| formula | symmetry | system | theory | remark | highest phonon wavenumber at q = 0 (without LO–TO splitting) [cm-1] | lab value |
|---|---|---|---|---|---|---|
| BiGaO3 | R3c | - | PBEsol | without LO-TO splitting | 661 | - |
| Ba3In2O6 | I4/mmm | +1% biaxial strain in the (110) plane | PBEsol | without LO-TO splitting | 548 | - |
| ZrSeTe | C2/m | +1.6% uniaxial strain along [100], other dimensions held | rVV10 | without LO-TO splitting | 221 | - |
| cubic HgTe | F-43m | (110) plane strained biaxially by +0.5% | r2SCAN | without LO-TO splitting | 99 | HgTe (zinc blende, F-43m): highest zone-centre phonon = 116 cm⁻¹ (film, 1.5 K, resonant Raman scattering) |